DFT results

* BCo (P6_3/mmc): MACE-MPA-0 (machine-learned potential) mean atomic volume 8.2 Å3/atom; vs observed: BCo (Pnma): volume = 7.86 Å³/atom (diffraction)
* GeSiCSn (Cm), +1.5% biaxial strain in the (001) plane: DFT (PBE) mean atomic volume 19.1 Å3/atom
* AlO3Y (R-3c): DFT (PBE) mean atomic volume 10.3 Å3/atom; vs observed: AlO3Y (P63/mmc): volume = 12.34 Å³/atom (diffraction)
* Pb2SSe (R-3m): r²SCAN+rVV10 mean atomic volume 27.5 Å3/atom
* BiBr6CuK2 (Fm-3m), external pressure of 4 GPa: DFT (PBE) mean atomic volume 30.0 Å3/atom
* LiCl (P63mc): optB86b-vdW mean atomic volume 20.4 Å3/atom; vs observed: LiCl (Fm-3m): volume = 17.00 Å³/atom (diffraction)
* Hf3Sn3N8 (P-6): DFT (r2SCAN) mean atomic volume 16.8 Å3/atom
* MoSSe (P-6m2): PET-OMat-S+D3(BJ) (machine-learned potential) mean atomic volume 18.5 Å3/atom
* YTi2NbO8 (I-4): DFT (PBE) mean atomic volume 11.2 Å3/atom
* Ta2NbN3 (Imm2), +2.4% biaxial strain in the (001) plane: MACE-MPA-0 (machine-learned potential) mean atomic volume 11.6 Å3/atom
* Ge6Si5Sn (C2), +2% (010) biaxial strain: DFT (r2SCAN) mean atomic volume 22.9 Å3/atom
* IrNbO8W2 (Cmmm): DFT (PBE) mean atomic volume 11.5 Å3/atom
* Zn2As2O7 (C2/m), -2% biaxial strain in the (010) plane: PET-OMat-S (machine-learned potential) mean atomic volume 12.3 Å3/atom; vs observed: unstrained Zn2As2O7 (C2/c): volume = 12.13 Å³/atom (240 K, diffraction)
* AgCoTe4 (P2/m), +1.5% (001) biaxial strain: rev-vdW-DF2 mean atomic volume 25.3 Å3/atom
* anti-NiAs-type NNb, uniaxial strain ∥ [0001]: -1%: DFT-LDA mean atomic volume 10.1 Å3/atom; vs observed: unstrained NNb (P63/mmc): volume = 10.55 Å³/atom (diffraction)
* Au4In3Sn (Pmm2): DFT (PBE) mean atomic volume 22.1 Å3/atom